First-principles data

crystal  symmetry  system  method  remark  volume [Å³/atom]  experimental value
PbTi3O7  P21/m  -2% uniaxial strain along [100]  GFN1-xTB (tight binding)  -  10.6  -
β-cristobalite SiO2  I-42d  +1.2% biaxial strain in the (100) plane  PET-MAD-S 1.6 (machine-learned potential)  -  15.3  unstrained SiO2 (P3221): volume 12.57 Å³/atom (diffraction)
tetragonal W5Si3  -  (110)-plane biaxial strain: -0.8%  HSE06  -  14.1  -
CuPN2  I-42d  +1.2% biaxial strain in the (001) plane  PET-MAD-S 1.6 (machine-learned potential)  -  9.7  -
La4Ni8AgPdSb6  No. 121  -  r²SCAN  -  19.6  -
NiWSe4  No. 13  -  PBEsol  -  18.5  -
CdSc2HfO6  No. 187  -  LDA  -  12.6  -
La4Pd3Rh  No. 2  (001)-plane biaxial strain: +1%  HSE06  -  25.4  -
Ni3Al5  No. 12  (001)-plane biaxial strain: +1.5%  r²SCAN  -  13.2  -
ordered Ba1.5Sr0.5RhO4  No. 164  -  MACE-MPA-0 (machine-learned potential)  -  18.2  -
IrCr2SbO8  No. 65  uniaxial [001] strain of -1.5%  r²SCAN  doubtful  10.5  -
Ni3Se2  No. 63  -  PET-OMat-S (machine-learned potential)  -  14.0  Ni3Se2 (R32): volume 15.22 Å³/atom (diffraction)
Zr2MnFeIr2Al2  No. 115  -  PET-OMat-S (machine-learned potential)  -  15.1  -
Pd2AgCu3  No. 139  I4/mmm-type order, 56% pairs of dissimilar atoms  r²SCAN  -  13.6  -
Co2C  No. 58  -  CHGNet 0.3.0 (machine-learned potential)  -  9.2  volume 9.38 Å³/atom (diffraction)
Pb3Sn3S2Te4  P4mm  -  r²SCAN  -  31.5  -